Calculated properties

Ga3Al3PAs5 (Pmm2), Zn substituting for Ga (next to 3 As and 1 P), 1 in 6 by r2SCAN meta-GGA -> lattice constant a 3.978 Å, length of lattice vector b 11.99 Å, cell length c 5.621 Å, avg. dopant–NN distance (4 neighbors) 2.423 Å, atomic volume change ΔΩ/Ω_0 -0.174 %
t-lanthanum vanadate, Pd replacing vanadium (Pd_V), 1/6 substitution by r2SCAN meta-GGA -> lattice constant a 7.476 Å, cell length c 6.608 Å, avg. dopant–NN distance (4 neighbors) 1.860 Å, atomic volume change ΔΩ/Ω_0 1.223 %
NiAs-type aluminium phosphide (P63/mmc), In replacing Al (In_Al), 1/18 substitution by r2SCAN meta-GGA -> lattice constant a 3.610 Å, cell length c 5.760 Å, avg. dopant–NN distance (6 neighbors) 2.634 Å, atomic volume change ΔΩ/Ω_0 2.000 %
PtTiAl3 (P3m1) by r2SCAN meta-GGA -> lattice constant a 4.251 Å, cell length c 5.490 Å, mass per unit volume 6.261 g cm⁻³, average nearest-neighbor distance 2.578 Å, Ti–neighbour distance averaged over the 11 closest atoms 2.805 Å
NaAg3HfS4 (P-43m) by r2SCAN meta-GGA -> lattice constant a 6.107 Å
Ag2Bi2O2SSe (P4mm) by r2SCAN+D3(BJ) -> lattice constant a 3.948 Å, cell length c 9.292 Å
MoAl5 (P6322) by r2SCAN meta-GGA -> lattice constant a 4.874 Å, cell length c 8.827 Å; vs expt.: a = 4.912, c = 8.86 Å (diffraction)
Ta4Mo3 (R3m) by r2SCAN meta-GGA -> lattice constant a 4.572 Å, cell length c 19.54 Å
Mg3Zr2 (R-3m), Nb replacing Zr (Nb_Zr), 1/14 substitution by r2SCAN meta-GGA -> lattice constant a 3.212 Å, cell length c 38.73 Å, avg. dopant–NN distance (12 neighbors) 3.146 Å, atomic volume change ΔΩ/Ω_0 -1.071 %
NbWS4 (R3m), Se replacing S (Se_S) (site 3 of 8), 1/24 substitution by r2SCAN+D3(BJ) -> lattice constant a 3.252 Å, cell length c 73.23 Å, avg. dopant–NN distance (3 neighbors) 2.580 Å, atomic volume change ΔΩ/Ω_0 0.649 %
AgCu3Zn4 (P4/mmm), Ga replacing Cu (Ga_Cu) (site 3 of 3), 1/12 substitution by r2SCAN meta-GGA (remark: doubtful: the k-mesh, or the interpolation on it, may be too coarse) -> lattice constant a 3.835 Å, cell length c 7.285 Å
Ba3ZrTi2O9 (Amm2), S replacing O (S_O) (next to 1 Ti), 1/18 substitution by r2SCAN meta-GGA -> lattice constant a 12.03 Å, length of lattice vector b 5.972 Å, cell length c 6.005 Å, mean dopant–nearest-neighbour distance 2.347 Å, atomic volume change ΔΩ/Ω_0 4.318 %